Calculated properties

Experiment gives unstrained BaMnGe (P4/nmm) an ordered moment of 3.7 μB (for Mn, by neutron diffraction).
Q: What does DFT (r2SCAN) give for BaMnGe in P4/nmm (-2% biaxial strain in the (100) plane)?
A: The average DOS within approximately ±0.2 eV of the Fermi level is 0.564 states/eV per atom, the electron spin polarization in an energy window around EF is 1.98 %, the maximum atom-resolved spin moment is 4.123 μB, the E_strained − E_unstrained is 4.113 meV per atom and the average in-plane stress (tensile positive) is -1.111 GPa.

Task: estimate the TPSS result for cubic NTh in Fm-3m (on the lattice of ScN).
Answer: average DOS within approximately ±0.2 eV of the Fermi level 0.372 states/eV per atom and Fermi-surface average of vF 9.798 10⁵ m/s

Task: estimate the DFT (r2SCAN) result for Al2At3 in I41/amd (on the lattice of Tl2At3) (remark: doubtful: the k-mesh, or the interpolation on it, may be too coarse).
Answer: average DOS within approximately ±0.2 eV of the Fermi level 0.431 states/eV per atom

Task: estimate the vdW-DF2 result for T′-La2O4Pd.
Answer: average DOS within approximately ±0.2 eV of the Fermi level 0.526 states/eV per atom

Task: estimate the r2SCAN+SOC result for tetragonal HLiPt in P4/mmm.
Answer: average DOS within approximately ±0.2 eV of the Fermi level 0.137 states/eV per atom

Q: What does hybrid DFT (HSE06) give for Ta2Pb in I4/mmm (-3.6% biaxial strain in the (110) plane)?
A: The average DOS within approximately ±0.2 eV of the Fermi level is 0.264 states/eV per atom, the Fermi-surface average of vF is 6.288 10⁵ m/s, the E_strained − E_unstrained is 61.65 meV per atom and the average in-plane stress (tensile positive) is -15.52 GPa.

Q: What does rev-vdW-DF2 give for orthorhombic CoNiRuW in Pmmm (+3% biaxial strain in the (001) plane, other dimensions held)?
A: The average DOS within approximately ±0.2 eV of the Fermi level is 0.811 states/eV per atom, the Fermi-surface average of vF is 2.574 10⁵ m/s, the electron spin polarization in an energy window around EF is -31.35 % and the maximum atom-resolved spin moment is 0.639 μB.

Task: estimate the HSEsol result for fcc Ca in Fm-3m.
Answer: average DOS within approximately ±0.2 eV of the Fermi level 0.958 states/eV per atom and Fermi-surface average of vF 5.556 10⁵ m/s

Task: estimate the vdW-DF-C09 result for orthorhombic C4TiV3 in Pmm2.
Answer: average DOS within approximately ±0.2 eV of the Fermi level 0.593 states/eV per atom

Task: estimate the DFT (r2SCAN) result for tetragonal Al3Zr in P4/mmm (on the lattice of Mg3Zr).
Answer: average DOS within approximately ±0.2 eV of the Fermi level 0.740 states/eV per atom and Fermi-surface average of vF 4.530 10⁵ m/s

Q: What does WC give for Ta2Mo3 in R-3m (on the lattice of V2Mo3)?
A: The average DOS within approximately ±0.2 eV of the Fermi level is 0.489 states/eV per atom.

Q: What does r2SCAN+rVV10 give for trigonal MoS3SeTi in P3m1 (+0.75% uniaxial strain along [11-20])?
A: The average DOS within approximately ±0.2 eV of the Fermi level is 0.358 states/eV per atom.

Q: What does DFT (r2SCAN) give for tetragonal Al2CTi6 in P4/mmm?
A: The average DOS within approximately ±0.2 eV of the Fermi level is 0.903 states/eV per atom.

Q: What does r2SCAN-L give for SrZn5 in P6/mmm?
A: The average DOS within approximately ±0.2 eV of the Fermi level is 0.387 states/eV per atom.

Task: estimate the SCAN+rVV10 result for trigonal BaGe2Si2 in P-3m1.
Answer: average DOS within approximately ±0.2 eV of the Fermi level 0.248 states/eV per atom

Q: What does HSE12 give for A15 IrMo3?
A: The average DOS within approximately ±0.2 eV of the Fermi level is 0.689 states/eV per atom.